First-principles data

MgO [Fm-3m] / LDA (VWN) / calculated band gap 4.36 eV [experiment: band gap = 7.83 eV (rock salt)]
trigonal Zn3SSeTe(11-20) [P3m1, no. 156], film thickness 6.1 Å / PBE0@PBE / calculated band gap 3.52 eV
monoclinic Zn3Cd3Se3TeS2 [Cm, no. 8] / HSE06 / calculated band gap 1.93 eV
tetragonal Ga3Os(001) [P4_2/mnm, no. 136], film thickness 10.1 Å / r²SCAN / calculated band gap 0.00 eV